Within MACE-MPA-0 (machine-learned potential), Br2H2SSeTl4 in Pm, No. 6 is found to have a volume of 30.1 A^3/atom.

Al2PSb in Cm was studied in HSE06, where its volume equals 24.5 A^3/atom.

Within HSEsol, H2KN in P2_1/m, No. 11 is found to have a calculated E_g (direct) of 3.468 eV.

Li2BaAsP in I4mm was studied in optB86b-vdW (remark: doubtful: the gap is so narrow that the bands may be inverted), where its m_h* (harmonic average over directions) equals 0.430 m0.

anatase HfO2 was studied in PET-OMAD-S (machine-learned potential), where its volume equals 13.8 A^3/atom. In the lab, HfO2 (P21/c) shows a volume of 11.53 Å³/atom (diffraction).

As4BeSi2Zn in I-4, No. 82 was studied in r2SCAN, where its formation energy equals -0.28 eV atom⁻¹.

NbS2IBr in P-1 was studied in r2SCAN+D3(BJ), where its formation energy equals -1.06 eV atom⁻¹.

Within HSE06+D3(BJ), Hf2Se3Te3Ti in P3m1, No. 156 ([11-20] axis strained uniaxially by +1.5%) is found to have a calculated energy gap of 0.00 eV.